Task: estimate the PET-OMat-S (machine-learned potential) result for Mg$_{4}$Sb$_{5}$As$_{3}$ [P1].
Answer: speed of sound (shear waves, polycrystal) 1.881 km/s and θ$_{D}$ from elastic constants 195.6 K

Task: estimate the r2SCAN+SOC result for TiNb2TaC3 [R3m] (remark: doubtful: it includes the strain energy of another functional's geometry).
Answer: ΔE$_{f}$ -0.73 eV atom⁻¹

Q: What does vdW-DF-cx give for MgCd4Se5 [R3m]?
A: The hole eff. mass (directional harmonic avg.) is 0.214 m0.

Q: What does DFT (PBEsol) give for Al$_{3}$PAs$_{2}$ [P3m1]?
A: The bulk modulus B is 77 GPa.

Q: What does DFT (r2SCAN) give for Pb$_{5}$Se$_{3}$Te$_{2}$ [Immm] (at 4 GPa)?
A: The largest Se–ligand distance in the first coordination shell is 3.107 Å and the relative volume variation is -7.038 %.

Task: estimate the CHGNet 0.3.0 (machine-learned potential) result for gold chromium oxide (Au$_{2}$CrO$_{2}$) [P$\bar{3}$m1] (+0.5% biaxial strain in the (0001) plane) (remark: without LO-TO splitting).
Answer: highest optical phonon frequency at Γ 471 cm-1

Task: estimate the hybrid DFT (HSE06) result for MgHgZn2Se4 [P-4m2] (-3% biaxial strain in the (001) plane).
Answer: theoretical lowest direct bandgap 1.640 eV, strain energy 9.191 meV per atom and mean in-plane stress σ$_{∥}$ (positive = tensile) -1.983 GPa

Task: estimate the DFT (PBEsol) result for titanium nitride (TiN) [P$\bar{6}$2m].
Answer: cell volume per atom 10.3 Å3/atom
Experimentally, TiN (Fm-3m) has a volume of 9.49 Å³/atom (diffraction).

Q: What does MACE-MPA-0 (machine-learned potential) give for Hf$_{2}$Mo intermetallic [Cmcm] (on the lattice of Ta2Mo) (remark: without LO-TO splitting)?
A: The highest optical phonon frequency at Γ is 197 cm-1.

Task: estimate the MACE-MPA-0 (machine-learned potential) result for Ga$_{5}$P$_{4}$Sb [I$\bar{4}$m2] (on the lattice of Ga5As4Sb) (remark: without LO-TO splitting).
Answer: highest optical phonon frequency at Γ 314 cm-1

Task: estimate the SevenNet-0 (machine-learned potential) result for zirconium nitride (ZrN) [P$\bar{6}$2m].
Answer: cell volume per atom 13.5 Å3/atom
Experiment gives ZrN (Fm-3m) a volume of 11.99 Å³/atom (diffraction).

Q: What does DFT (PBEsol) give for Ba$_{2}$HgIn intermetallic [Fm$\bar{3}$m]?
A: The lowest optical-branch frequency at the BZ center (negative for an imaginary mode) is 44.62 cm-1.

Task: estimate the DFT (r2SCAN) result for Ru$_{3}$InSiGe [I4/mmm].
Answer: ΔE$_{f}$ -0.31 eV atom⁻¹

Q: What does DFT (r2SCAN) give for Fe$_{4}$Pt$_{4}$AlGa intermetallic [P2/m]?
A: The polycrystalline Poisson's ratio ν (Hill average) is 0.387, the longitudinal wave velocity of the polycrystalline aggregate is 4.339 km/s, the speed of sound (shear waves, polycrystal) is 1.865 km/s and the θ$_{D}$ from elastic constants is 260.9 K.

Task: estimate the hybrid DFT (HSE06) result for Sn2Pb3Se2Te3 [R3m].
Answer: theoretical lowest direct bandgap 0.635 eV

Task: estimate the DFT (r2SCAN) result for lanthanum silver silicide (LaAgSi) [I4$_{1}$md] (+1.2% biaxial strain in the (001) plane).
Answer: strain component in the direction normal to (001) -1.040 %

Task: estimate the DFT (PBEsol) result for Sn2Ge2STe3 [R3m].
Answer: bulk modulus B 43 GPa

Q: What does MACE-MPA-0+D3(BJ) (machine-learned potential) give for InGa$_{3}$Sb$_{3}$As [Pm]?
A: The bulk modulus B is 55 GPa.

Task: estimate the DFT (PBEsol) result for AgF2H [P63/mmc] (+4.5% shear strain between [1-100] and [0001]).
Answer: theoretical lowest direct bandgap 1.433 eV

Q: What does DFT (PBEsol) give for Li2CdTiO4 [I-4]?
A: The θ$_{D}$ from elastic constants is 388.4 K.

Task: estimate the PET-OMAD-S (machine-learned potential) result for MoRu$_{2}$IrAl$_{2}$ intermetallic [I4mm].
Answer: cell volume per atom 13.6 Å3/atom

Task: estimate the DFT (PBEsol) result for Ti5In [P2/m].
Answer: cell volume per atom 17.3 Å3/atom

Task: estimate the WC result for zirconium niobium nitride (ZrNbN$_{2}$) [Pmma].
Answer: near-Fermi-level density of states (DOS, window half-width ≈ 0.2 eV) 0.450 states/eV per atom

Q: What does MACE-MPA-0 (machine-learned potential) give for platinum nickel germanide (PtNi$_{2}$Ge$_{4}$) [R$\bar{3}$m] (remark: without LO-TO splitting)?
A: The highest optical phonon frequency at Γ is 228 cm-1.

Task: estimate the PET-OMat-S (machine-learned potential) result for tin lead silicide (Sn$_{2}$Pb$_{5}$Si) [R3m] (remark: doubtful: the cell and its end members may not have kept one structure).
Answer: mixing energy relative to SnSi$_{3}$ and SnPb$_{3}$ in the R3m structure 73.79 meV per atom

Q: What does hybrid DFT (HSE06) give for CsTlCu$_{2}$Br$_{3}$Cl [P1] (remark: doubtful: this method may have relaxed the cell to another structure than the given one)?
A: The theoretical bandgap is 4.10 eV.

Q: What does DFT (PBEsol) give for In2AlAs2Sb [I-4m2] (at 4.5 GPa)?
A: The cell volume per atom is 26.3 Å3/atom.

Q: What does hybrid DFT (HSE06) give for PdGa$_{2}$ intermetallic [Fm$\bar{3}$m] (remark: without LO-TO splitting)?
A: The highest optical phonon frequency at Γ is 175 cm-1.

Task: estimate the DFT (LDA) result for Nb2RuNi [P4/mmm].
Answer: near-Fermi-level density of states (DOS, window half-width ≈ 0.2 eV) 0.851 states/eV per atom and mean Fermi velocity ⟨v$_{F}$⟩ 5.107 10⁵ m/s

Q: What does DFT (r2SCAN) give for HfPbSi$_{2}$CGe$_{3}$ [Cm]?
A: The ⟨d$_{NN}$⟩ (Pb site, 2-fold coordination) is 2.362 Å.

Task: estimate the PBEsol+DMFT result for RuGa2 [Fddd] (at 9 GPa).
Answer: largest persistent d-electron local moment in the paramagnet 0.039 μB and max. instantaneous d moment 1.447 μB

Task: estimate the rVV10 result for TaMoCSe$_{2}$ [P3m1].
Answer: bulk modulus B 70 GPa